r2SCAN shifted to the HSE06 gap gives Nb3O7F (Cmmm) a refractive index at long wavelengths of 2.33, an electronic permittivity of 5.42, a refractive index at 589 nm of 2.44, a birefringence at long wavelengths of 0.445, a birefringence at 589 nm of 0.548 and a Abbe number of 16.
r2SCAN+U shifted to the HSE06 gap predicts that MgCrO3 (P-1) has a refractive index at long wavelengths of 2.24, an electronic permittivity of 5.00, a refractive index at 589 nm of 2.41, a birefringence at long wavelengths of 0.345, a birefringence at 589 nm of 0.473 and an onset of direct absorption at 1 per μm of 2.44 eV.
r2SCAN+rVV10 shifted to the HSE06 gap predicts that TlYI4 (C2/m) has a refractive index at long wavelengths of 2.15, an electronic permittivity of 4.64, a refractive index at 589 nm of 2.27, a birefringence at long wavelengths of 0.129, a birefringence at 589 nm of 0.172 and an onset of direct absorption at 1 per μm of 3.08 eV.
r2SCAN+rVV10 shifted to the HSE06 gap gives Ba2InAsO (P2_1/m) a refractive index at long wavelengths of 2.96, an electronic permittivity of 8.74, a refractive index at 589 nm of 3.22, a birefringence at long wavelengths of 0.428, a birefringence at 589 nm of 0.851 and an onset of direct absorption at 1 per μm of 1.22 eV.
r2SCAN+rVV10 shifted to the HSE06 gap predicts that C19H14N2O3 (P-1) has a refractive index at long wavelengths of 1.85, an electronic permittivity of 3.42, a refractive index at 589 nm of 1.92, a birefringence at long wavelengths of 0.375, a birefringence at 589 nm of 0.429 and a Abbe number of 15.
r2SCAN+rVV10 shifted to the HSE06 gap gives GaGeTe (gallium germanium telluride) (R-3m) a refractive index at long wavelengths of 3.24, an electronic permittivity of 10.5, a refractive index at 589 nm of 3.71, a birefringence at long wavelengths of 0.108, a birefringence at 589 nm of 0.017 and an onset of direct absorption at 1 per μm of 1.65 eV.
r2SCAN+rVV10 shifted to the HSE06 gap predicts that SrCaPb2Cl8 (P2/m) has a refractive index at long wavelengths of 1.84, an electronic permittivity of 3.38, a refractive index at 589 nm of 1.88, a birefringence at long wavelengths of 0.052, a birefringence at 589 nm of 0.057 and a Abbe number of 27.
r2SCAN shifted to the HSE06 gap gives KMnCrSe3 (P21/m) a refractive index at long wavelengths of 2.56, an electronic permittivity of 6.55, a refractive index at 589 nm of 3.03, a birefringence at long wavelengths of 0.353, a birefringence at 589 nm of 0.779 and an onset of direct absorption at 1 per μm of 2.14 eV.
r2SCAN+rVV10 shifted to the HSE06 gap gives C10H20I8S4 (P-1) a refractive index at long wavelengths of 2.19, an electronic permittivity of 4.80, a refractive index at 589 nm of 2.40, a birefringence at long wavelengths of 0.685, a birefringence at 589 nm of 0.949 and a Abbe number of 6.3.
r2SCAN+rVV10 shifted to the HSE06 gap predicts that RbCaSbCl6 (P312) has a refractive index at long wavelengths of 1.81, an electronic permittivity of 3.26, a refractive index at 589 nm of 1.86, a birefringence at long wavelengths of 0.022, a birefringence at 589 nm of 0.026 and a Abbe number of 19.
r2SCAN shifted to the HSE06 gap gives Na3Ca(CO3)(PO4) (P2_1/m) a refractive index at long wavelengths of 1.54, an electronic permittivity of 2.38, a refractive index at 589 nm of 1.56, a birefringence at long wavelengths of 0.069, a birefringence at 589 nm of 0.073 and a Abbe number of 70.
r2SCAN+rVV10 shifted to the HSE06 gap predicts that Cs3AsO3 (P213) has a refractive index at long wavelengths of 1.81, an electronic permittivity of 3.27, a refractive index at 589 nm of 1.85, a Abbe number of 25, an onset of direct absorption at 1 per μm of 4.51 eV and a computed onset above band gap of 0.14 eV.
r2SCAN+rVV10 shifted to the HSE06 gap gives Tl2TaCl4F2 (C2/m) a refractive index at long wavelengths of 1.98, an electronic permittivity of 3.93, a refractive index at 589 nm of 2.09, a birefringence at long wavelengths of 0.063, a birefringence at 589 nm of 0.137 and an onset of direct absorption at 1 per μm of 2.29 eV.
r2SCAN+U shifted to the HSE06 gap predicts that GdNi2O4 (C2/c) has a refractive index at long wavelengths of 2.36, an electronic permittivity of 5.58, a refractive index at 589 nm of 2.60, a birefringence at long wavelengths of 0.443, a birefringence at 589 nm of 0.664 and an onset of direct absorption at 1 per μm of 2.36 eV.
r2SCAN+rVV10 shifted to the HSE06 gap predicts that C16H24N6O8 (P-1) has a refractive index at long wavelengths of 1.68, an electronic permittivity of 2.82, a refractive index at 589 nm of 1.71, a birefringence at long wavelengths of 0.294, a birefringence at 589 nm of 0.322 and a Abbe number of 36.
r2SCAN shifted to the HSE06 gap predicts that Sr3N2 (tristrontium dinitride) (R-3c) has a refractive index at long wavelengths of 2.52, an electronic permittivity of 6.33, a refractive index at 589 nm of 2.84, a birefringence at long wavelengths of 0.283, a birefringence at 589 nm of 0.307 and an onset of direct absorption at 1 per μm of 1.22 eV.
r2SCAN shifted to the HSE06 gap predicts that GdLu(PO4)2 (I-4m2) has a refractive index at long wavelengths of 1.71, an electronic permittivity of 2.92, a refractive index at 589 nm of 1.72, a birefringence at long wavelengths of 0.064, a birefringence at 589 nm of 0.066 and a Abbe number of 90.
r2SCAN shifted to the HSE06 gap predicts that La3NbO7 (Cmcm) has a refractive index at long wavelengths of 2.10, an electronic permittivity of 4.41, a refractive index at 589 nm of 2.15, a birefringence at long wavelengths of 0.030, a birefringence at 589 nm of 0.034 and a Abbe number of 30.
r2SCAN+U+rVV10 shifted to the HSE06 gap predicts that FeCl2·2H2O (C2/m) has a refractive index at long wavelengths of 1.71, an electronic permittivity of 2.91, a refractive index at 589 nm of 1.73, a birefringence at long wavelengths of 0.091, a birefringence at 589 nm of 0.097 and a Abbe number of 42. Measurements on FeCl2·2H2O (C2/m) find a refractive index of 1.702 (at 589 nm, greatest principal value, optical data).
r2SCAN shifted to the HSE06 gap predicts that PbCd2UO6 (R-3) has a refractive index at long wavelengths of 2.19, an electronic permittivity of 4.79, a refractive index at 589 nm of 2.27, a birefringence at long wavelengths of 0.007, a birefringence at 589 nm of 0.013 and a Abbe number of 18.
r2SCAN+U shifted to the HSE06 gap predicts that AgVF5 (C2/c) has a refractive index at long wavelengths of 1.74, an electronic permittivity of 3.02, a refractive index at 589 nm of 1.85, a birefringence at long wavelengths of 0.323, a birefringence at 589 nm of 0.497 and an onset of direct absorption at 1 per μm of 2.41 eV.
r2SCAN shifted to the HSE06 gap predicts that Ca2HfS4 (Pbam) has a refractive index at long wavelengths of 2.40, an electronic permittivity of 5.78, a refractive index at 589 nm of 2.56, a birefringence at long wavelengths of 0.083, a birefringence at 589 nm of 0.136 and an onset of direct absorption at 1 per μm of 2.80 eV.
r2SCAN shifted to the HSE06 gap predicts that LaAgTa2O7 (I-4m2) has a refractive index at long wavelengths of 2.03, an electronic permittivity of 4.10, a refractive index at 589 nm of 2.07, a birefringence at long wavelengths of 0.107, a birefringence at 589 nm of 0.117 and a Abbe number of 32.
r2SCAN+U shifted to the HSE06 gap gives LiCaCrF6 (P312) a refractive index at long wavelengths of 1.47, an electronic permittivity of 2.17, a refractive index at 589 nm of 1.48, a birefringence at long wavelengths of 0.006, a birefringence at 589 nm of 0.006 and a Abbe number of 80.
r2SCAN shifted to the HSE06 gap+SOC gives LuHPo (P-6m2) a refractive index at long wavelengths of 3.33, an electronic permittivity of 11.1, a refractive index at 589 nm of 4.00, a birefringence at long wavelengths of 0.254, a birefringence at 589 nm of 0.348 and an onset of direct absorption at 1 per μm of 1.74 eV.
r2SCAN+rVV10 shifted to the HSE06 gap gives K2MnHf2Te6 (C2/m) a refractive index at long wavelengths of 2.98, an electronic permittivity of 8.91, a refractive index at 589 nm of 2.74, a birefringence at long wavelengths of 0.600, a birefringence at 589 nm of 0.236 and an onset of direct absorption at 1 per μm of 1.43 eV.
r2SCAN+rVV10 shifted to the HSE06 gap gives Na3CuSe2 (R-3c) a refractive index at long wavelengths of 2.03, an electronic permittivity of 4.11, a refractive index at 589 nm of 2.13, a birefringence at long wavelengths of 0.232, a birefringence at 589 nm of 0.266 and a Abbe number of 14.
r2SCAN+rVV10 shifted to the HSE06 gap gives C17H16O2 (P2_1) a refractive index at long wavelengths of 1.78, an electronic permittivity of 3.16, a refractive index at 589 nm of 1.83, a birefringence at long wavelengths of 0.131, a birefringence at 589 nm of 0.144 and a Abbe number of 22.
r2SCAN shifted to the HSE06 gap predicts that RbSrRhF6 (Imma) has a refractive index at long wavelengths of 1.55, an electronic permittivity of 2.40, a refractive index at 589 nm of 1.57, a birefringence at long wavelengths of 0.025, a birefringence at 589 nm of 0.046 and a Abbe number of 33.
r2SCAN shifted to the HSE06 gap+SOC gives CaBi6O4(PO4)4 (P-1) a refractive index at long wavelengths of 2.06, an electronic permittivity of 4.23, a refractive index at 589 nm of 2.12, a birefringence at long wavelengths of 0.057, a birefringence at 589 nm of 0.065 and a Abbe number of 25.
r2SCAN+U+rVV10 shifted to the HSE06 gap gives (NH4)2Fe3(P2O7)2·2H2O (P21/c) a refractive index at long wavelengths of 1.63, an electronic permittivity of 2.66, a refractive index at 589 nm of 1.65, a birefringence at long wavelengths of 0.011, a birefringence at 589 nm of 0.011 and a Abbe number of 62.
r2SCAN+rVV10 shifted to the HSE06 gap gives C15H8BrCl2FO (Pc) a refractive index at long wavelengths of 1.86, an electronic permittivity of 3.46, a refractive index at 589 nm of 1.96, a birefringence at long wavelengths of 0.205, a birefringence at 589 nm of 0.322 and a Abbe number of 9.8.